Simulation summary

formula; symmetry; system; theory; remark; result; expt.
Zr4Si3GeTe2Se2; Fmm2, orthorhombic; -; SG4; doubtful: it relaxed to a cell whose proportions differ from the given one's by over 8%; calculated band gap 0.00 eV; -
CdZn2In2O6; R3m, rhombohedral; +3% biaxial strain parallel to (11-20); DFT-r2SCAN; -; volume 13.8 Å³/atom; -
InGa2TeSe2; P3m1; +3.6% biaxial strain in the (0001) plane; MACE-MPA-0+D3(BJ) (machine-learned potential); without LO-TO splitting; highest zone-center phonon frequency 255 cm-1; -
Be2Cd2ZnHgS6; Cm; -; MACE-MPA-0 (machine-learned potential); -; volume 21.2 Å³/atom; -
KTaF6; Fm-3m; -; DFT-PBEsol; without LO-TO splitting; highest zone-center phonon frequency 683 cm-1; -
HfNi3; Pm-3m, cubic; -; DFT-r2SCAN; -; volume 12.6 Å³/atom; -
Ta2RhNiCu2Al2; P-4m2, tetragonal; cell parameters taken from Hf2RhNiCu2Al2; SG4; -; density of states within about 0.2 eV of the Fermi level 0.346 states/eV per atom; -
Li3BrICl; Cc; -1.5% biaxial strain in the (100) plane; DFT-r2SCAN; -; calculated smallest direct gap 5.044 eV; -
CaSnCl4; C2/m, monoclinic; cell parameters taken from CaSnBr4; OFR2; -; calculated smallest direct gap 3.200 eV; -
Ba2ScNaO4; P4/mmm, tetragonal; -; DFT-PBEsol; doubtful; hole mass (harmonic mean over directions) 0.809 m_e; -
Sr2ZnNi3Si4N2; C222, orthorhombic; -; DFT-PBEsol; -; formation energy -0.74 eV/atom; -
CaPdAuGa; R3m, rhombohedral; -; DFT-r2SCAN; doubtful: two programs disagree under PBEsol; "resistivity times mean free path, ρλ (in the basal plane) 8.654 10⁻¹⁶ Ω m²; resistivity times mean free path, ρλ (along c) 22.87 10⁻¹⁶ Ω m²"; -
Ag2HgZrSTe3; Cm; -; DFT-PBEsol; without LO-TO splitting; highest zone-center phonon frequency 363 cm-1; -
Sc3CoAl3Ge2; P-62m, hexagonal; +1% biaxial strain parallel to (10-10); r2SCAN+rVV10; -; "density of states within about 0.2 eV of the Fermi level 0.295 states/eV per atom; energy relative to the unstrained cell 2.583 meV/atom; mean in-plane stress, positive in tension 2.392 GPa"; -
AgAl6; C2/m, monoclinic; -; MACE-MPA-0 (machine-learned potential); -; formation energy 0.00 eV/atom; -
GeBiO2I; I4mm, tetragonal; -; DFT-HSE06; -; "density 7.012 g/cm³; mean distance to the nearest neighbour 2.436 Å; lattice constant a 3.875 Å; lattice constant c 13.90 Å; mean distance from the Ge site to its 4 nearest neighbours 2.168 Å"; -
GaAl4N2P3; I-4m2, tetragonal; -0.8% biaxial strain parallel to (001); DFT-PBEsol; -; volume 15.6 Å³/atom; -
LiTiPdAl; F-43m, cubic; -; WC; -; hole mass (harmonic mean over directions) 1.195 m_e; -
Zr5Zn; P-62m, hexagonal; -; HISS; -; bulk modulus 97 GPa; -
In4SnO8; C2/m; -2.4% uniaxial strain along [001]; r2SCAN+rVV10; -; volume 13.8 Å³/atom; -
HfNb3CN3; Pm-3m, cubic; -; PET-OMAD-S (machine-learned potential); -; "shear modulus (Hill average) 157.5 GPa; Young's modulus (Hill average) 397.7 GPa; elastic constant C11 614.5 GPa; elastic constant C12 111.4 GPa; elastic constant C44 114.0 GPa; Poisson's ratio (Hill average) 0.263"; -
RhSn; P6_3/mmc, hexagonal; -; DFT (LDA); -; volume 18.4 Å³/atom; RhSn (P213): volume = 16.90 Å³/atom (diffraction)
NaBrF2; P63/mmc; -1.5% uniaxial strain along [0001], other dimensions held; DFT-HSE06; -; calculated smallest direct gap 3.235 eV; -
BaZnS2O8; R-3, rhombohedral; -; MACE-MPA-0 (machine-learned potential); -; "shear modulus (Hill average) 29.66 GPa; Young's modulus (Hill average) 75.09 GPa; elastic constant C11 108.5 GPa; elastic constant C12 36.37 GPa; elastic constant C13 33.53 GPa; elastic constant C33 69.22 GPa"; -
In5GaP4Sb2; P3m1; -; CAM-B3LYP; doubtful; calculated smallest direct gap 1.661 eV; -
B4NAs2Bi; I-4; -; DFT-PBEsol; -; formation energy 0.31 eV/atom; -
V3N; P6322; -; r2SCAN+rVV10; -; density of states within about 0.2 eV of the Fermi level 1.104 states/eV per atom; -
LiNbOsSn; F-43m, cubic; -; HSE03; -; volume 15.7 Å³/atom; -
ZrV2NbN4; P4/mmm, tetragonal; -; DFT-r2SCAN; not the ground state; formation energy -1.35 eV/atom; -
Rb2ZnBr4; I4/mmm, tetragonal; -; DFT-PBEsol; -; volume 32.6 Å³/atom; Rb2ZnBr4 (Pna21): volume = 35.64 Å³/atom (diffraction)
NbVRe2; Fm-3m, cubic; -; DFT-r2SCAN; -; phonon-limited resistivity at 300 K 12.6 μΩ cm; -
Cd5S4Se; R3m, rhombohedral; P = 4 GPa; DFT (LDA); -; calculated smallest direct gap 0.659 eV; -